Calculated properties

At the r2SCAN+D4 level, Si6As8Se3 (P31m, #157) shows a calculated minimum direct band gap of 0.97 eV.
At the DFT-HSE06 level, Sr2RuC18H18Br6 (P-1) shows a calculated minimum direct band gap of 3.08 eV and a calculated band gap in the presence of spin-orbit coupling of 2.94 eV.
At the DFT-HSE06 level, Mg2AsI3Br4 (P-3) shows a calculated minimum direct band gap of 3.36 eV, a calculated band gap in the presence of spin-orbit coupling of 3.09 eV, a ρ of 3.52 g cm⁻³ and an E_hull (compound itself excluded from the hull) of 1 meV atom⁻¹.
At the DFT-HSE06 level, CuGaOS (P21/c, #14) shows a calculated minimum direct band gap of 1.50 eV.
According to DFT-HSE06, zircon-type scandium vanadate has a calculated minimum direct band gap of 4.17 eV. In the lab, it shows an optical gap of 3.49 eV (77 K, lowest band of the luminescence excitation spectrum).
At the DFT-HSE06 level, SrCa(O2)2 (C2) shows a calculated minimum direct band gap of 5.33 eV.
At the DFT-HSE06 level, TlScSe2 (R-3m) shows a calculated minimum direct band gap of 2.02 eV, a calculated band gap in the presence of spin-orbit coupling of 0.92 eV, a ρ of 6.45 g cm⁻³ and an E_hull (compound itself excluded from the hull) of -30 meV atom⁻¹.
According to DFT-r2SCAN, ZrPtGe (P63mc, #186) has a calculated minimum direct band gap of 0.76 eV.
At the DFT-r2SCAN level, chalcopyrite-type BeSiP2 shows a calculated minimum direct band gap of 1.47 eV.
At the DFT-HSE06 level, HgIn2Te4 (P212121, #19) shows a calculated minimum direct band gap of 1.15 eV. In the lab, HgIn2Te4 (phase not stated) shows a smallest direct gap of 0.94 eV.
According to DFT-HSE06, Li3Ag3PbBr8 (R-3m, #166) has a calculated minimum direct band gap of 3.82 eV.
At the DFT-HSE06 level, Li2PbSiTe4 (I-42m) shows a calculated minimum direct band gap of 1.53 eV.
At the DFT-HSE06 level, RaZrO3 (Pm-3m, #221) shows a calculated minimum direct band gap of 4.84 eV.
At the DFT-HSE06 level, Li2Ta2TeO9 (R3c) shows a calculated minimum direct band gap of 4.89 eV, a calculated band gap in the presence of spin-orbit coupling of 4.68 eV, a ρ of 7.42 g cm⁻³ and an E_hull (compound itself excluded from the hull) of 19 meV atom⁻¹.
At the PBE0 level, BaSrGaNbO6 (F-43m) shows a calculated minimum direct band gap of 5.70 eV, a calculated band gap in the presence of spin-orbit coupling of 5.67 eV, a ρ of 6.36 g cm⁻³ and an E_hull (compound itself excluded from the hull) of 15 meV atom⁻¹.
According to DFT-HSE06, KBaTiNbO6 (Pm, #6) has a calculated minimum direct band gap of 3.67 eV and a calculated band gap in the presence of spin-orbit coupling of 3.66 eV.
According to DFT-HSE06, Rb5AlO4 (Pca21, #29) has a calculated minimum direct band gap of 2.92 eV.
At the DFT-HSE06 level, corundum-type Mg4Ta2O9 shows a calculated minimum direct band gap of 5.97 eV and a calculated band gap in the presence of spin-orbit coupling of 5.91 eV.
At the DFT-HSE06 level, K4MgP14 (P1) shows a calculated minimum direct band gap of 3.11 eV.
According to DFT-HSE06, Sr4BeSi3B2O14 (P1) has a calculated minimum direct band gap of 6.74 eV.
At the DFT-HSE06 level, RaPrCuS3 (Cmcm) (remark: 4f levels left out) shows a calculated minimum direct band gap of 2.34 eV.
At the HSEsol level, Li2CuSb (F-43m, #216) shows a calculated minimum direct band gap of 1.93 eV, a ρ of 5.41 g cm⁻³ and an E_hull (compound itself excluded from the hull) of -9 meV atom⁻¹.
At the HSE06+D3 level, AuAlSiTe4 (I-4, #82) shows a calculated minimum direct band gap of 1.17 eV, a ρ of 6.39 g cm⁻³ and an E_hull (compound itself excluded from the hull) of 65 meV atom⁻¹.
According to HSE06+D3, BS (P63/mmc) has a calculated minimum direct band gap of 3.91 eV, a ρ of 2.71 g cm⁻³ and an E_hull (compound itself excluded from the hull) of 6 meV atom⁻¹.
At the DFT-HSE06 level, GeSi2As (P-3m1, #164) shows a calculated minimum direct band gap of 1.07 eV.
At the DFT-HSE06 level, Sr2CeO4 (distrontium cerate) (Pbca, #61) shows a calculated minimum direct band gap of 4.23 eV.
According to DFT-HSE06, Dy3Au3Sb4 (I-43d) (remark: 4f levels left out) has a calculated minimum direct band gap of 1.13 eV and a calculated band gap in the presence of spin-orbit coupling of 0.86 eV.
At the DFT-HSE06 level, KAgZn2As2Se6 (I222, #23) shows a calculated minimum direct band gap of 2.10 eV.
According to DFT-HSE06, NdZr3F15 (R3m, #160) (remark: 4f levels left out) has a calculated minimum direct band gap of 8.38 eV and a calculated band gap in the presence of spin-orbit coupling of 8.31 eV.
According to HSEsol, HgGa2Si6Se2 (R-3m, #166) has a calculated minimum direct band gap of 1.54 eV, a ρ of 4.34 g cm⁻³ and an E_hull (compound itself excluded from the hull) of 31 meV atom⁻¹.
At the DFT-HSE06 level, Ag2MgSiTe4 (Pnma, #62) shows a calculated minimum direct band gap of 1.34 eV.
According to DFT-HSE06, Sr4SnBi4 (P-43n, #218) has a calculated minimum direct band gap of 0.52 eV.